Simulation summary

Pb2Hg2SeTe3 [Pmm2]
functional: DFT-PBEsol
volume: 29 Å³ per atom

Li2MgSiS2Te2 [C2]
functional: DFT (r2SCAN)
volume: 25 Å³ per atom

WMoIr2Ni4 [Amm2]
functional: DFT (r2SCAN)
volume: 13 Å³ per atom

CaTiPt6 [P4/mmm]
functional: DFT-PBEsol
volume: 16 Å³ per atom

GePbMg2O4 [Pmm2]
functional: rev-vdW-DF2
volume: 17 Å³ per atom

Hf2Ge [I4/mcm], biaxially strained by +1.6% in the (110) plane
functional: hybrid DFT (HSE06)
volume: 20 Å³ per atom

wurtzite-stannite Cu2HgGeS4 [Pmn21], at 4 GPa
functional: DFT (r2SCAN)
volume: 19 Å³ per atom
expt.: Cu2HgGeS4 (I-42m) at ambient pressure: volume 19.84 Å³/atom (diffraction)

Ga3BP4 [Amm2]
functional: hybrid DFT (HSE06)
volume: 18 Å³ per atom

SnGa4O7 [Pc]
functional: DFT-PBEsol
volume: 14 Å³ per atom

B1-MoN [Fm-3m]
functional: DFT-PBEsol
volume: 10 Å³ per atom
expt.: MoN (P63mc): volume 10.01 Å³/atom (diffraction)

Sr4IrAg3 [R-3m]
functional: r2SCAN-L
volume: 28 Å³ per atom

DyZnSi [P-6m2]
functional: MACE-MPA-0 (machine-learned potential)
volume: 20 Å³ per atom

Pt7Pd2 [P-62m]
functional: DFT-PBEsol
volume: 15 Å³ per atom

Ca2Pt2Al [Immm], +0.75% uniaxial strain along [001]
functional: BLYP
volume: 23 Å³ per atom

RbAgSiH6 [P312]
functional: PBEsol+D3(BJ)
volume: 13 Å³ per atom

Co2Pt2Ni3 [C2/m], +1.6% uniaxial strain along [010]
functional: PET-OMat-S (machine-learned potential)
volume: 12 Å³ per atom

InGa3Tl4Se8 [P3m1]
functional: MACE-MPA-0+D3(BJ) (machine-learned potential)
volume: 28 Å³ per atom

Zr3TiO8 [P-43m]
functional: r2SCAN-L
volume: 11 Å³ per atom

SeO2 [Fm-3m]
functional: MACE-MPA-0+D3(BJ) (machine-learned potential)
volume: 11 Å³ per atom
expt.: SeO2 (P42/mbc): volume 14.75 Å³/atom (286 K, diffraction)

Cd3Zn2Te5 [Cm], biaxially strained by -0.8% in the (100) plane
functional: DFT-PBEsol
volume: 31 Å³ per atom

KMgBiF6 [P312], at 3 GPa
functional: hybrid DFT (HSE06)
volume: 16 Å³ per atom

AsTe [Fm-3m]
functional: HISS+SOC
volume: 25 Å³ per atom

Ga2AsBi [I-42d]
functional: optPBE-vdW
volume: 29 Å³ per atom

TaTi4W5 [P4/mmm]
functional: SevenNet-0 (machine-learned potential)
volume: 16 Å³ per atom